DFT (PBEsol) predicts that monoclinic BiSbSeTe2 [C2] (pressure: 3 GPa) (remark: doubtful: the k-mesh, or the interpolation on it, may be too coarse) has an average volume per atom of 27.5 A^3/atom.
DFT (PBEsol) predicts that orthorhombic lithium scandium indium sulfide Li2ScInS4 [P2221] has an average volume per atom of 22.4 A^3/atom.
r2SCAN meta-GGA predicts that hexagonal germanium (Ge) [P63/mmc] has an average volume per atom of 18.9 A^3/atom. Measurements on Ge (Fd-3m) find a volume of 22.63 Å³/atom (298 K, diffraction).
r2SCAN meta-GGA predicts that triclinic CuAg3Cd2Ge2S2Te6 [P1] (pressure: 4 GPa) has an average volume per atom of 26.5 A^3/atom.
MACE-MPA-0 (machine-learned potential) gives trigonal intermetallic CoAuCuBi3 [P-3m1] (-1.6% equibiaxial strain in (11-20)) an average volume per atom of 22.1 A^3/atom.
DFT (PBEsol) predicts that hexagonal intermetallic ZrTaGa4 [P6/mmm] has an average volume per atom of 16.4 A^3/atom.
PET-OMAD-S (machine-learned potential) gives Sn2Hg2SeTe3 [I4/mmm] an average volume per atom of 27.7 A^3/atom.
r2SCAN meta-GGA gives Fe7Co [I4/mmm] an average volume per atom of 11.6 A^3/atom.
SOGGA predicts that hexagonal intermetallic Ba3Mg3In2Ga [P-62m] has an average volume per atom of 30.7 A^3/atom.
r²SCAN+D3(BJ) gives C6H4Br2S [P21/c] (at 1.5 GPa) an average volume per atom of 12.8 A^3/atom. As measured, C6H4Br2S (P21/c) at ambient pressure has a volume of 14.62 Å³/atom (173 K, diffraction).
HSE06 hybrid DFT predicts that monoclinic cesium silver sulfide CsAgS3 [C2/c] (+2% equibiaxial strain in (001)) has an average volume per atom of 31.6 A^3/atom.
r²SCAN+D3(BJ) predicts that Sb2O3 [P21/m] (at 4 GPa) has an average volume per atom of 15.5 A^3/atom. Experiment gives Sb2O3 (Fd-3m) at ambient pressure a volume of 17.17 Å³/atom (diffraction).
r²SCAN+D3(BJ)-ATM gives triclinic C13H16Ru [P-1] (pressure: 6 GPa) an average volume per atom of 6.8 A^3/atom. In experiments on C13H16Ru (P-1) at ambient pressure, the volume is 8.54 Å³/atom (100 K, diffraction).
PET-MAD-S 1.6 (machine-learned potential) gives rhombohedral tantalum niobium carbide TaNb5C6 [R32] an average volume per atom of 13.1 A^3/atom.
PET-OMat-S (machine-learned potential) predicts that hexagonal calcium silver germanide CaAgGe [P63/mmc] has an average volume per atom of 22.2 A^3/atom.
MACE-MPA-0 (machine-learned potential) predicts that monoclinic CaH4O2Br2 [C2/m] has an average volume per atom of 19.2 A^3/atom.
r2SCAN meta-GGA gives cubic intermetallic IrRhZnAl [F-43m] an average volume per atom of 13.3 A^3/atom.
DFT (PBEsol) gives hexagonal intermetallic YFe [P63/mmc] an average volume per atom of 19.4 A^3/atom.
DFT-LDA gives monoclinic Ge5Se5S [Cm] an average volume per atom of 21.8 A^3/atom.
BEEF-vdW gives monoclinic bismuth tantalum sulfide BiTaS4 [P2/m] an average volume per atom of 25.8 A^3/atom.
DFT-LDA predicts that rhombohedral TiReS3Se [R3m] has an average volume per atom of 17.4 A^3/atom.
DFT-LDA gives Au3AgIn4 [R3] an average volume per atom of 20.1 A^3/atom.
r2SCAN meta-GGA predicts that tetragonal intermetallic Ti2Cr3 [I4/mmm] has an average volume per atom of 13.3 A^3/atom.
rev-vdW-DF2 predicts that CrS2 [Fd-3m] has an average volume per atom of 17.2 A^3/atom.